r2SCAN gives Li2SnF6 (space group P-31m, No. 162) (remark: without LO-TO splitting) a highest zone-center phonon frequency of 572 cm-1.

r2SCAN predicts that Sr2ScSbO6 (space group Fm-3m, No. 225) (remark: without LO-TO splitting) has a highest zone-center phonon frequency of 824 cm-1.

PBEsol predicts that K2SiF6 (space group P-3m1, No. 164) (remark: without LO-TO splitting) has a highest zone-center phonon frequency of 703 cm-1. In the lab, K2SiF6 (cubic, Fm-3m) shows a highest zone-centre phonon of 722 cm⁻¹ (powder, infrared and INS).

PBEsol gives MgZrF6 (space group Fm-3m, No. 225) (remark: without LO-TO splitting) a highest zone-center phonon frequency of 645 cm-1.